{"compound": "CaAuBi", "space_group": "P6_3/mmc", "system": "at 2 GPa", "method": "DFT-PBEsol", "mean atomic volume [Å3/atom]": 25.3, "measured": "CaAuBi (F-43m) at ambient pressure: volume = 26.80 Å³/atom (diffraction)"}
{"compound": "Ti3W3CN5", "space_group": "P3m1", "method": "DFT (r2SCAN)", "mean atomic volume [Å3/atom]": 9.9}